Crystal & Symmetry & System & Method & Remark & Result & experiment \\
\hline
tetragonal HgTe & P4$_2$/mnm, #136 & - & DFT (r2SCAN) & - & density 7.262 g cm⁻³; average nearest-neighbor distance 2.811 Å; a-axis lattice constant 8.031 Å; unit-cell edge length c 4.654 Å; avg. NN distance at the Hg site (4 neighbors) 2.856 Å & HgTe (zincblende, F-43m): density = 8.21 g/cm³ \\
trigonal SiRu$_2$O$_6$ & P-31m, #162 & - & DFT (PBEsol) & - & DOS within ~0.2 eV of E$_F$ 0.718 states/eV per atom; electron spin polarization in an energy window around E$_F$ 12.49 %; maximum spin magnetic moment on a single atom 0.250 Bohr magnetons & - \\
hexagonal CuSnBi & P6$_3$mc, #186 & under 2 GPa & hybrid DFT (HSE06) & doubtful: it relaxed to a cell whose proportions differ from the given one's by over 8% & V/N 23.9 Å³/atom & - \\
trigonal Cd$_2$OSe & P3m1, #156 & under 1 GPa & N12 & - & minimum optical phonon frequency ω$_{min}$ at the Γ point (imaginary modes negative) 28.15 1/cm & - \\
cubic Au$_3$NbTe$_4$ & P-43m, #215 & - & DFT (r2SCAN) & doubtful & electron band mass 1.14 m_e & - \\
tetragonal Pd$_2$AgZn & P4/mmm, #123 & - & HSE03 & - & DOS within ~0.2 eV of E$_F$ 0.205 states/eV per atom; Fermi-surface average of v$_F$ 10.41 10⁵ m/s; VRH shear modulus G 44.04 GPa; VRH Young's modulus 118.6 GPa; C11 173.4 GPa; C12 93.27 GPa & - \\
rhombohedral Pb$_2$MgSn$_2$S$_5$ & R-3m, #166 & - & DFT-LDA & - & formation enthalpy -0.70 eV per atom & - \\
RbSnH2 & C2 & on the lattice of RbGeH2 & hybrid DFT (HSE06) & - & calculated lowest direct band-gap energy E$_{dir}$ 2.714 eV & - \\
orthorhombic MnPt$_3$O$_6$ & Cmmm, #65 & - & HISS & not the ground state & total magnetic moment per atom 0.50 μB/atom & - \\
hexagonal Ti$_4$AlSiC$_2$ & P-6m2, #187 & - & DFT (r2SCAN) & - & a-axis lattice constant 3.051 Å; unit-cell edge length c 13.25 Å; density 4.205 g cm⁻³; average nearest-neighbor distance 2.275 Å & - \\
tetragonal TiGeO$_4$ & I-4m2, #119 & (110) biaxial strain, ε = -2.4% & DFT (PBEsol) & - & calculated lowest direct band-gap energy E$_{dir}$ 2.598 eV & - \\
monoclinic Zr$_3$S$_4$Se$_2$ & C2/m, #12 & in the unit cell of Sn$_3$S$_4$Se$_2$ & rVV10 & - & calculated energy gap 0.51 eV & - \\
V6AlGa & Pm-3 & - & OFR2 & - & DOS within ~0.2 eV of E$_F$ 1.805 states/eV per atom & - \\
LiHg2BSe4 & I-4 & - & DFT (r2SCAN) & - & minimum optical phonon frequency ω$_{min}$ at the Γ point (imaginary modes negative) 27.87 1/cm & - \\
fluorite-type PtSn$_2$ & Fm-3m, #225 & - & HISS+SOC & - & V/N 22.0 Å³/atom & volume = 22.19 Å³/atom (diffraction) \\
tetragonal Ba$_2$SrCa$_7$Mg$_2$ & I4mm, #107 & - & DFT (r2SCAN) & - & DOS within ~0.4 eV of E$_F$ 1.111 states/eV per atom; highest Gamma-point phonon wavenumber of the calculated cell 191.1 1/cm; alloy formation enthalpy from the P4/mmm parent compounds BaCa$_4$Mg and BaSr$_4$Mg 4.32 meV atom⁻¹ & - \\